Computed values

HSE06 gives Ge$_{2}$O$_{7}$Sr$_{3}$ in I4/mmm a calculated band gap of 3.32 eV.
r2SCAN predicts that NbRh$_{6}$V in P$\bar{6}$m2 has a calculated band gap of 0.00 eV.
HSE06 gives Ca2AgSbS4 in P2/m a calculated band gap of 1.75 eV.
r2SCAN gives B$_{4}$UW in Cmmm (+3% (001) biaxial strain) a calculated band gap of 0.00 eV.
r2SCAN gives Co$_{7}$Zr in P$\bar{6}$m2 (at the lattice parameters of TiCo$_{7}$) a calculated band gap of 0.00 eV.
LDA gives Au$_{2}$BiK$_{4}$P in Amm2 (+2% [100] uniaxial strain, lateral dimensions fixed) a calculated band gap of 0.86 eV.
MS-B86bl predicts that In3Al2B3P8 in P222 (-1% biaxial strain in the (010) plane) has a calculated band gap of 0.76 eV.
HSE06+D3 gives C$_{2}$N$_{2}$Se in Cmce a calculated band gap of 4.97 eV.
r²SCAN50 gives Ba$_{2}$HIO in P$\bar{1}$ (P$\bar{1}$ atomic arrangement with 43% mixed pairs) a calculated band gap of 6.77 eV.
B3LYP gives SnBaF6 in Fm-3m (+1.6% biaxial strain in the (111) plane, other dimensions held) a calculated band gap of 8.14 eV.
vdW-DF2 predicts that As$_{2}$AuIn in C2/m has a calculated band gap of 0.00 eV.
In experiments on unstrained CdTe (F-43m), the band gap is 1.44 eV. HSE06 gives rock salt cadmium(II) telluride (-0.75% (111) biaxial strain) a calculated band gap of 0.00 eV.
PBEsol gives LaLuO$_{6}$Ru$_{2}$ in R3 a calculated band gap of 0.00 eV.
r2SCAN predicts that Al$_{3}$GaIn$_{6}$P$_{10}$ in Pm (-4.5% (100) biaxial strain, out-of-plane dimension fixed) has a calculated band gap of 1.19 eV.
HSE06 gives As$_{2}$In$_{3}$NaSe$_{2}$ in P$\bar{4}$m2 (at the lattice parameters of CuIn$_{3}$As$_{2}$Se$_{2}$) a calculated band gap of 1.53 eV.
HSE06 gives Ag$_{4}$In$_{4}$S$_{3}$Se$_{5}$ in P1 (+1% (001) biaxial strain) a calculated band gap of 1.32 eV.
PBEsol+DMFT predicts that CrRbTe$_{2}$ in C2/c has a calculated band gap of 0.00 eV.
N12-SX gives Cl$_{2}$ILi in P6$_{3}$/mmc (at 1 GPa) a calculated band gap of 1.98 eV.
GW (G₀W₀@HSE06) gives magnesium boronitride (Mg$_{3}$BN$_{3}$) in P4/mmm (+1% uniaxial deformation along [001]) a calculated band gap of 2.15 eV.
HLE17 predicts that Ag2AuGaF6 in C2/m has a calculated band gap of 2.19 eV.
rVV10 gives C$_{3}$H$_{6}$O in P2$_{1}$/c (at 3 GPa) a calculated band gap of 3.34 eV.
HSE06 gives InAsS2 in C2/m a calculated band gap of 1.66 eV.
rVV10 gives C$_{4}$Cl$_{3}$CoGeO$_{4}$ in R3 (at 2 GPa) a calculated band gap of 2.49 eV.
PBEsol gives VMo2Si2C5 in P3m1 a calculated band gap of 0.00 eV.